Calculated properties

TiMo3C2Ge2 (P3m1) by HSE06 => calculated energy band gap 0.0 eV
Zn3PbSSe3 (Pmm2) by DD-PBE0 => calculated smallest direct gap 2.288 eV
TiIrPtNi intermetallic (Pmmm) by RPA@PBEsol (remark: doubtful: it includes the strain energy of another functional's geometry) => formation energy -0.7 eV/atom
calcium silver germanide CaAg2Ge2 (I4/mmm), lattice fixed to that of CaNi2Ge2 by HSE06 => DOS near EF (about ±0.2 eV) 0.206 states/eV per atom
strontium zinc oxide Sr2ZnO3 (Immm) by HSE06 => calculated smallest direct gap 2.490 eV
Pb2CdSeTe2 (I-4m2) by r²SCAN (remark: doubtful) => harmonic mean of the directional hole effective masses 1.231 mₑ
Sn4GeS5 (R-3m) by MACE-MPA-0 (machine-learned potential) => C44 36.49 GPa, Hill-averaged Poisson ratio 0.334, speed of sound (longitudinal, polycrystalline) 4.317 km s⁻¹, S-wave velocity of the polycrystalline material 2.156 km s⁻¹, ΘD (elastic) 249.4 K
MgAuZn2 (I-4m2) by PBEsol => density 9.318 g/cc, average distance from each atom to its closest neighbor 2.785 angstrom, lattice parameter a 4.052 angstrom, lattice parameter c 7.643 angstrom, ⟨d⟩ from the Au site to its 12 NNs 2.812 angstrom
Co2AgAl (P3m1), -1% uniaxial strain along [1-100] by PBEsol => atomic volume 13 Å³ per atom
CdLiFrTeSe (C2221) by PET-MAD-S 1.6+D3(BJ) (machine-learned potential) => polycrystalline shear modulus in the Voigt-Reuss-Hill approximation 14.53 GPa, VRH-averaged elastic modulus E 36.10 GPa, Hill-averaged Poisson ratio 0.242, speed of sound (longitudinal, polycrystalline) 2.728 km s⁻¹, S-wave velocity of the polycrystalline material 1.591 km s⁻¹, ΘD (elastic) 165.9 K
CdI2-type SiS2 (P-3m1), +1% uniaxial strain along [11-20] by r²SCAN+rVV10 => calculated energy band gap 1.6 eV
lithium lanthanum sulfide LiLaS2 (R3m) by vdW-DF-C09 (remark: without LO-TO splitting) => highest phonon wavenumber at q = 0 (without LO–TO splitting) 302 cm^-1
stannite InZn2CuS4 (I-42m) by PBEsol (remark: without LO-TO splitting) => highest phonon wavenumber at q = 0 (without LO–TO splitting) 335 cm^-1
calcium tantalum oxide Ca4Ta2O9 (P63/m) by r²SCAN => formation energy -3.3 eV/atom
Ga2SbTe4 (I4/m) by HSE06 (remark: without LO-TO splitting) => highest phonon wavenumber at q = 0 (without LO–TO splitting) 227 cm^-1
calcium peroxide (CaO2) (C2/c), +2% uniaxial strain parallel to [010] by SOGGA11 => calculated energy band gap 3.4 eV
PbCd4Te2Se3 (Cm) by SCAN (remark: doubtful: it includes the strain energy of another functional's geometry) => formation energy -0.5 eV/atom
TaLaN2Se (P4mm) by PBEsol => lowest zone-centre optic mode frequency (negative when imaginary) 105.1 cm^-1
V7Cr intermetallic (I4/mmm), biaxially strained by +1.5% in the (001) plane by HSE06 (remark: without LO-TO splitting) => highest phonon wavenumber at q = 0 (without LO–TO splitting) 291 cm^-1
indium monosulfide (InS) (Pnnm), biaxially strained by +0.5% in the (100) plane by optB88-vdW => atomic volume 25 Å³ per atom [experiment: unstrained InS (Pnnm): volume = 23.29 Å³/atom (diffraction)]
scheelite-type zirconium germanate, under biaxial strain of +1.6% in the (100) plane, other dimensions fixed by DD-RSH-CAM => calculated energy band gap 7.0 eV
Sr8Co3Ru intermetallic (Pm-3m) by PBEsol (remark: without LO-TO splitting) => highest phonon wavenumber at q = 0 (without LO–TO splitting) 135 cm^-1
gallium aluminum nitride GaAl7N8 (P3m1) by HSE06 => calculated smallest direct gap 4.884 eV
silver tin telluride AgSn2Te3 (Immm), [010] axis strained by +3%, remaining dimensions unchanged by PET-MAD-S 1.6 (machine-learned potential) (remark: without LO-TO splitting) => highest phonon wavenumber at q = 0 (without LO–TO splitting) 111 cm^-1